Calculated properties

r²SCAN gives Zr$_3$Ta$_3$N (Fd$\bar{3}$m, #227) a ρ$_{calc}$ of 10.97 g/cc, a signed distance to the hull of all other phases (positive above) of 85 meV atom⁻¹, a cohesive energy of 7.04 eV atom⁻¹ and a D(E$_F$) of 0.96 per eV per atom.
r²SCAN+rVV10 gives the point defect V$_{\mathrm{O}}^{×}$ in silver(II) triflate (P$\bar{1}$, #2) (oxygen-rich environment) a formation enthalpy of 2.19 eV.
G0W0 with spin-orbit coupling gives MgCd4Te5 (I-4m2) a theoretical energy band gap of 1.87 eV.
a hydrogen-like model (on r²SCAN's band mass) predicts that the point defect Ag$_{\mathrm{i}}$ in monoclinic palladium diselenide (remark: a hydrogen-like estimate) has a depth of the donor charge transition level from the CBM of 0.01 eV and a deepest defect level measured from the nearest band edge of 0.01 eV.
r²SCAN gives Fe$_5$Ge$_2$ (R$\bar{3}$m, #166) a bulk elastic modulus of 150 GPa.
r²SCAN predicts that Lu3Ni8Al (P63/mmc) has a shear elastic modulus of 59 GPa and a Young modulus of 158 GPa.
r²SCAN+rVV10 gives Bi$_3$AsTe$_6$ (R3m, #160) a magnetic moment of 0.00 μB/atom.
r²SCAN+rVV10 gives the (111) facet of La$_5$Ge$_2$C$_2$ (Pnma, #62) (remark: perhaps lowered by a distortion) a surface energy σ of 1.02 J/m².
r²SCAN+rVV10 predicts that the (150) facet of AgCdGaTe$_3$ (C222$_1$, #20) (remark: perhaps lowered by a distortion) has a surface energy σ of 0.42 J/m².
r²SCAN gives Ca3Si4 (Immm) a magnetic moment of 0.00 μB/atom.
r²SCAN+rVV10 predicts that Tb(SeO$_3$)Br (Pnma, #62) has a ρ$_{calc}$ of 5.32 g/cc and a signed distance to the hull of all other phases (positive above) of -24 meV atom⁻¹.
r²SCAN gives the (117) facet of SrAu$_2$P$_4$ (Fddd, #70) a surface energy σ of 0.57 J/m².
r²SCAN+rVV10 predicts that Zn(C$_4$H$_6$N$_2$)(HPO$_3$) (P2$_1$2$_1$2$_1$, #19) has a theoretical energy band gap of 5.11 eV.
In the lab, Ti3GeC2 (P63/mmc) shows a shear modulus of 142 GPa (300 K, ultrasonic pulse echo) and a Young's modulus of 323 GPa (ceramic). r²SCAN predicts that Ti$_3$GeC$_2$ MAX phase has a shear elastic modulus of 137 GPa and a Young modulus of 331 GPa.
r²SCAN+rVV10 gives Bi$_3$InSe$_6$ (R3m, #160) a magnetic moment of 0.00 μB/atom.
HSE06+D3 predicts that β-indium monoselenide (P6$_3$/mmc, #194) has an atomic volume of 28.3 A^3/atom.